DFT results

DFT-PBEsol run on Cr3PtN [Pm-3m, cubic], no spin finished: calculated band-gap energy = 0.00 eV
WC run on Ba2HfRuO6 [P4/mmm] (remark: not the ground state) finished: calculated band-gap energy = 0.00 eV
DFT-PBE run on Mo [Im-3m, cubic] finished: elastic stiffness c44 = 102.4 GPa, Hill-averaged Poisson ratio = 0.299, polycrystalline longitudinal elastic wave velocity v_l = 6.451 km s⁻¹, polycrystalline shear wave velocity = 3.453 km s⁻¹, θ_D^el = 457.6 K [observed: C44 = 110 GPa (bcc, single crystal, 298 K), Poisson's ratio = 0.32, longitudinal speed of sound = 6300 m/s (typical value), transverse speed of sound = 3350 m/s, or 3.35 km/s (298 K), Debye temperature = 375 K (average value)]
DFT-r2SCAN run on alpha-cristobalite SiO2 (remark: without LO-TO splitting) finished: maximum zone-center phonon frequency (no LO-TO splitting) = 1199 cm⁻¹ [observed: highest zone-centre phonon = 1196 cm⁻¹ (powder, infrared spectroscopy)]